Computed values

Calculations on Ca3P4 [No. 43] with PBE+D3(BJ) (remark: doubtful) yield a mean electron mass of 0.46 m_e.

Calculations on Sc3InAlN5 [No. 12] with PET-OMat-S (machine-learned potential) yield a volume of 11.2 Å³/atom.

With PBEsol, we obtain for TiSi2C3 [No. 156] a density of 3.457 g/cm³, a mean distance to the nearest neighbour of 1.913 Å, a lattice constant a of 3.143 Å, a lattice constant c of 7.862 Å and a mean distance from the Ti site to its 4 nearest neighbours of 2.005 Å.

With PBE+D3(BJ), we obtain for Mo4SSe7 [No. 8] (2 GPa) a volume of 18.8 Å³/atom.

With TPSS, we obtain for LiPtCdGa [No. 216] an energy of formation of -0.47 eV/atom.

Calculations on FeCo6Pt7 [No. 123] (-1.5% biaxial (001) strain at constant perpendicular cell length) with PBE yield a mean distance to the nearest neighbour of 2.646 Å, a shortest distance from Fe to its first shell of neighbours of 2.659 Å and a longest distance from Fe to its first shell of neighbours of 2.676 Å.

With LDA, we obtain for AlBAs2 [No. 160] (under uniaxial strain of -1.5% in the [0001] direction) (remark: without LO-TO splitting) a top optical phonon of 654 cm-1.

With PBEsol, we obtain for HfTi2NiSi4 [Pm] (at 20 GPa) a volume of 13.0 Å³/atom.

Calculations on Zr3Ti4N7 [No. 12] ([001] axis strained by +1.6%, remaining dimensions unchanged) with r2SCAN+SOC yield a calculated band gap of 0.00 eV.

Calculations on TaPt2Te6 [No. 12] with r2SCAN+rVV10 (remark: doubtful: it includes the strain energy of another functional's geometry) yield an energy of formation of -0.32 eV/atom.

With PBEsol, we obtain for YNbCoAu [Amm2] (at 6 GPa) (remark: doubtful: the average over energy may be far from the value at the Fermi level itself, and can even change the other way) a density of states within about 0.2 eV of the Fermi level of 0.529 states/eV per atom.

With LAK, we obtain for InAlN2 [P3m1] a mean electron mass of 0.19 m_e.

Calculations on RbK2FeF5 [P4/mbm] with PBE+U yield a largest spin moment on one atom of 3.760 μB.

Calculations on tetragonal lanthanum orthoniobate (+2% biaxial (001) strain at constant perpendicular cell length) with PBE yield a mean distance to the nearest neighbour of 1.992 Å, a shortest distance from O to its first shell of neighbours of 1.882 Å and a longest distance from O to its first shell of neighbours of 1.882 Å.

In experiments on CsCl (Pm-3m), the volume is 34.84 Å³/atom (diffraction). Calculations on alpha-caesium chloride [No. 221] with LDA yield a volume of 31.1 Å³/atom.

Measurements on Ir (Fm-3m) find a shear modulus of 210 GPa (fcc), a Young's modulus of 528 GPa, a C11 of 580 GPa (fcc, 298 K), a C12 of 242 GPa (single crystal, 300 K), a C44 of 270 GPa (0 K) and a Poisson's ratio of 0.26 (fcc, 298 K, annealed). Calculations on fcc Ir [Fm-3m] with GFN1-xTB (tight binding) yield a shear modulus (Hill average) of 112.3 GPa, a Young's modulus (Hill average) of 286.8 GPa, an elastic constant C11 of 356.7 GPa, an elastic constant C12 of 143.1 GPa, an elastic constant C44 of 116.1 GPa and a Poisson's ratio (Hill average) of 0.277.

Calculations on AsSbSTe2 [No. 160] (1 GPa) with PBE+D3(BJ) yield a volume of 25.9 Å³/atom.

Calculations on titanium(III) nitride (under uniaxial strain of +2% in the [001] direction) with PET-OMat-S (machine-learned potential) (remark: without LO-TO splitting) yield a top optical phonon of 496 cm-1.

With optB88-vdW, we obtain for Ga2SeS [No. 187] (under uniaxial strain of -2% in the [1-100] direction) a mean electron mass of 0.16 m_e.

Calculations on Cs2PtC2 [No. 164] (under uniaxial strain of +1.5% in the [0001] direction) with PBEsol yield an energy relative to the unstrained cell of 5.368 meV/atom and a uniaxial stress, positive in tension of 4.009 GPa.

Calculations on SrCaAsI [No. 25] with PET-OMat-S (machine-learned potential) yield a shear modulus (Hill average) of 3.41 GPa, a Young's modulus (Hill average) of 9.66 GPa, a Poisson's ratio (Hill average) of 0.417, a longitudinal speed of sound in a polycrystal of 2.820 km/s, a transverse speed of sound in a polycrystal of 1.064 km/s and an elastic Debye temperature of 100.7 K.

With PBE+SOC, we obtain for CsRbH2 [No. 123] a calculated smallest direct gap of 2.202 eV.

Experimentally, unstrained Fe2O3 (R-3c) has a volume of 10.06 Å³/atom (diffraction). Calculations on diiron trioxide [No. 167] ((0001) in-plane biaxial strain of -1%) with PBEsol yield a volume of 8.5 Å³/atom.

Calculations on lithium metaniobate [No. 146] (R3 configuration, 43% heteroatomic pairs) with SevenNet-0 (machine-learned potential) yield an energy relative to the R3c order of 118.4 meV/atom.